Simulation summary

L12 Pd3V; r²SCAN+rVV10; volume 14 Å³/atom; vs observed: Pd3V (I4/mmm): volume 14.34 Å³/atom (diffraction)
hexagonal PdPtY2P2 (space group No. 187); mBEEF; volume 19 Å³/atom
rhombohedral ordered Mg0.25Cd0.25Zn0.5Te (space group No. 160); HSE; calculated band gap 1.8 eV
Zn5Hg2S6Se (space group Imm2); GGA-PBEsol; energy of formation -0.6 eV/atom
YZrCd2 (space group P4/mmm); vdW-DF; volume 25 Å³/atom
tetragonal RhLaP (space group No. 109); PBEsol+DMFT; largest lasting moment of a d shell in the paramagnet 0.078 μB; largest instantaneous moment of a d shell 1.181 μB; mass enhancement of the quasiparticles 1.063
tetragonal Au2HfCa (space group No. 123); WC; volume 21 Å³/atom
cubic InZnScY (space group No. 216), in the YScAgIn lattice; r²SCAN; density of states within about 0.2 eV of the Fermi level 0.695 states/eV per atom; mean Fermi velocity 3.381 10⁵ m/s; Drude plasma energy (mean over directions) 3.314 eV; resistivity times mean free path, ρλ (mean over directions) 17.98 10⁻¹⁶ Ω m²
tetragonal ordered Rb0.5Na0.5GaSi (space group No. 99); GGA-PBEsol; volume 25 Å³/atom
hexagonal PdRh (space group No. 187), in the PtPd lattice; LDA (remark: doubtful); Drude plasma energy (mean over directions) 6.111 eV; Drude plasma energy (in the basal plane) 6.230 eV; Drude plasma energy (along c) 5.865 eV; resistivity times mean free path, ρλ (mean over directions) 4.851 10⁻¹⁶ Ω m²; resistivity times mean free path, ρλ (in the basal plane) 5.139 10⁻¹⁶ Ω m²; resistivity times mean free path, ρλ (along c) 4.363 10⁻¹⁶ Ω m²
monoclinic GaBr2I (space group No. 12); r²SCAN+rVV10; volume 33 Å³/atom
BaSiF6 (space group R-3); LDA (remark: doubtful: it includes the strain energy of another functional's geometry); energy of formation -3.8 eV/atom; vs observed: BaSiF6 (R-3m): formation enthalpy -2894 kJ/mol (298 K)
trigonal LuY2ScO6 (space group No. 156); GGA-PBEsol; volume 12 Å³/atom
tetragonal PdPtMg2 (space group No. 123); GGA-PBEsol; energy of formation -0.8 eV/atom
orthorhombic Mo5Ti (space group No. 65); PBEsol+DMFT; largest lasting moment of a d shell in the paramagnet 0.051 μB; largest instantaneous moment of a d shell 1.753 μB; mass enhancement of the quasiparticles 1.101
B19 TiPt (space group Pmma); rMS-RPBEl; density of states within about 0.2 eV of the Fermi level 0.869 states/eV per atom; mean Fermi velocity 3.623 10⁵ m/s